We ran optB86b-vdW on 1T-PtS2 and found that its cell volume per atom is 18.3 Å^3/atom. In the lab, PtS2 (P-3m1) shows a volume of 18.26 Å³/atom (diffraction).
We ran r2SCAN+U on CaTi2O4-type MgCr2O4 (remark: in its own antiferromagnetic order) and found that its net magnetic moment μ is 0.00 μB/atom.
When BiCuOSe (P4/nmm, tetragonal) is calculated with optB86b-vdW, the lattice parameter a is 3.929 Å and the cell parameter along the c axis is 8.993 Å. Measurements on it find a = 3.922, c = 8.916 Å (ZrCuSiAs-type tetragonal, ceramic, 300 K, XRD Rietveld refinement).
When KOH (P2_1/c, monoclinic) is calculated with PBEsol, the cell volume per atom is 13.2 Å^3/atom. As measured, it has a volume of 14.04 Å³/atom (diffraction).
We ran DD-r2SCANH with spin-orbit coupling on β-Ga2O3 (structure relaxed at the r²SCAN level) and found that its calculated VBM–CBM gap is 5.50 eV. Experimentally, it has a band gap of 4.8 eV (β, 298 K).
When zinc-blende InAs (F-43m) is calculated with revTPSS, the G_iso is 25.3 GPa, the effective isotropic Young modulus Y is 65.5 GPa, the aggregate Poisson's ratio is 0.293, the elastic stiffness constant C11 is 74.6 GPa, the elastic stiffness constant C12 is 41.7 GPa and the elastic stiffness constant C13 is 41.7 GPa. When it is measured, the shear modulus is 28 GPa, the Young's modulus is 74 GPa, the Poisson's ratio is 0.28 (polycrystal), the C11 is 83.29 GPa (single crystal, 293 K) and the C12 is 46.4 GPa (cubic).
We ran revTPSS on A15 Mo3Ga and found that its cell volume per atom is 14.9 Å^3/atom. In the lab, it shows a volume of 15.11 Å³/atom (300 K, diffraction).
We ran revTPSS on Cs2CdGe3S8 (P2_12_12_1, orthorhombic) and found that its ΔHf is -0.75 eV per atom.
When alunite (KAl3(SO4)2(OH)6) is calculated with rVV10, the elastic stiffness constant C33 is 80.7 GPa, the elastic stiffness constant C44 is 48.1 GPa and the elastic stiffness constant C66 is 67.8 GPa.
When jeppeite (K2Ti6O13) (C2/m) is calculated with HSE06+D3, the lattice parameter a is 15.420 Å, the cell length b is 3.756 Å, the cell parameter along the c axis is 9.038 Å and the lattice angle β is 99.69 deg.
When layered perovskite Sr2RuO4 (I4/mmm) is calculated with PBE0, the G_iso is 78.1 GPa, the effective isotropic Young modulus Y is 199 GPa, the aggregate Poisson's ratio is 0.273, the elastic stiffness constant C11 is 308 GPa, the elastic stiffness constant C12 is 76.4 GPa and the elastic stiffness constant C13 is 72.4 GPa. In experiments on it, the shear modulus is 66.8 GPa (a Voigt average, at room temperature, from the elastic constants, on a single crystal), the C11 is 235 GPa (single crystal, 4 K, pulse-echo ultrasound), the C12 is 128 GPa (single crystal, 4 K, pulse-echo ultrasound) and the C13 is 85 GPa (tetragonal layered perovskite, single crystal, 4 K, resonant ultrasound spectroscopy).
We ran vdW-DF-cx on Zn2In2S5 (R3m) and found that its calculated VBM–CBM gap is 0.13 eV. Experimentally, it has a band gap of 2.65 eV (IIIa, 77 K, direct, E perpendicular to c, reflection).
When A7 Sb is calculated with LDA, Reuss's bound, as under hydrostatic pressure, the bulk modulus B0 is 46 GPa. As measured, it has a bulk modulus of 38.3 GPa (298 K).
When rutile ZnF2 (P42/mnm) is calculated with PBEsol, harmonic, on the crystal relaxed again in that, the highest phonon frequency as q → 0 including the nonanalytic term is 504 cm-1.
When Cs2Ba3(P2O7)2 (P2_12_12_1, orthorhombic) is calculated with HSE06+D3, the lattice parameter a is 8.935 Å, the cell length b is 9.522 Å and the cell parameter along the c axis is 18.606 Å. When Cs2Ba3(P2O7)2 (P212121) is measured, a = 9.017, b = 9.606, c = 18.689 Å (296 K, diffraction, on the paper's own axes).
When Ti3O5(OH)2 (C2/m, monoclinic) is calculated with revPBE+D3, the lattice parameter a is 15.797 Å, the cell length b is 3.733 Å, the cell parameter along the c axis is 9.497 Å and the lattice angle β is 98.22 deg.